First-principles data

GFN1-xTB (tight binding) gives cubic BAs in F-43m (-1.5% biaxial strain in the (001) plane) a mean electron mass of 0.35 m_e. PBEsol gives trigonal Pb2ZnSTe2 in P-3m1 a density of states within about 0.2 eV of the Fermi level of 0.032 states/eV per atom, a shear modulus (Hill average) of 17.89 GPa, a Young's modulus (Hill average) of 48.44 GPa, an elastic constant C11 of 75.85 GPa, an elastic constant C12 of 45.78 GPa and an elastic constant C13 of 43.67 GPa. PBEsol gives WC-type NbN in P-6m2 (+2% biaxial strain in the (11-20) plane, other dimensions held) a mean distance to the nearest neighbour of 2.242 Å, a shortest distance from N to its first shell of neighbours of 2.242 Å and a longest distance from N to its first shell of neighbours of 2.258 Å. LDA predicts that dyscrasite (Ag3Sb) in Pmm2 (remark: without LO-TO splitting) has a top optical phonon of 171 cm-1. PET-MAD-S 1.6 (machine-learned potential) predicts that fluorite-type CoSi2 (+2% axial strain in the [110] direction) (remark: without LO-TO splitting) has a top optical phonon of 322 cm-1. r²SCAN gives tetragonal NiIr3 in P4/mmm a volume of 13.3 Å³/atom. WC gives β-Li3N in P63/mmc (-1.5% uniaxial strain along [1-100]) a volume of 8.7 Å³/atom. Experiment gives unstrained Li3N (P6/mmm) a volume of 11.36 Å³/atom (diffraction). PET-OMAD-S (machine-learned potential) gives MgCdBeS3 in P3m1 a lowest optical phonon at the zone centre (negative if imaginary) of 43.05 cm⁻¹, a mean lattice thermal conductivity at 300 K of 6.530 W/(m K), a lattice thermal conductivity across the c axis at 300 K of 8.222 W/(m K), a lattice thermal conductivity along the c axis at 300 K of 3.146 W/(m K) and a mean lattice thermal conductivity at 300 K with a single isotope of each element of 6.710 W/(m K).